1. TaFeSb (P63mc): HSE06 calculated band-gap energy 0.00 eV; vs lab value: TaFeSb (F-43m): band gap 0.53 eV (room-temperature FTIR reflectance)
2. BaHg3Te (P4/nmm): r²SCAN localized surface plasmon resonance quality factor −ε1/ε2 at 555 nm 0.00, optical reflectivity at a wavelength of 555 nm 39 %, daylight transmittance at a film thickness of 10 nm 37 %, reflectance contrast between polarisations at 555 nm 10 points
3. cubic PdGa₂ (Fm3̄m): r²SCAN ΔEf -0.44 eV/atom
4. 1T-ZrTe2 (P-3m1): r2SCAN+rVV10 D_calc 6.20 g/cm^3, decomposition energy (negative if stable) -72 meV per atom, cohesive energy of the solid 4.72 eV/atom, total density of states (TDOS) at EF 0.20 per eV per atom; vs lab value: density 6.38 g/cm³, cohesive energy 4.58 eV per atom (heats of formation)
5. BaAgBr3 (Cmcm): r2SCAN+rVV10 atomic volume 29.8 Å³/atom
6. LiSc2Ru (Fm-3m): r²SCAN D_calc 4.74 g/cm^3, cohesive energy of the solid 4.33 eV/atom, total density of states (TDOS) at EF 0.705 per eV per atom
7. trigonal LiGeSbTe₃ (P3m1): r2SCAN+rVV10 atomic volume 27.7 Å³/atom
8. tetragonal Sc₃NbH₈ (I4/mmm): r²SCAN D_calc 3.80 g/cm^3, decomposition energy (negative if stable) -19 meV per atom, cohesive energy of the solid 3.75 eV/atom, total density of states (TDOS) at EF 0.11 per eV per atom
9. tetragonal ThRhGe₃ (I4mm): anisotropic Eliashberg theory in PBEsol superconducting transition temperature from anisotropic Eliashberg theory 0.0 K
10. rhombohedral ordered K₀.₅Na₀.₅H (R3̄m): evGW0 from r2SCAN smallest direct gap from eigenvalue self-consistent GW0 6.94 eV
11. orthorhombic PdNb₂O₆ (Immm): r²SCAN (remark: without LO-TO splitting) maximum zone-center phonon frequency (no LO-TO splitting) 858 cm-1
12. Ba3SnSi2O9 (C2/c): HSE06 calculated band-gap energy 4.80 eV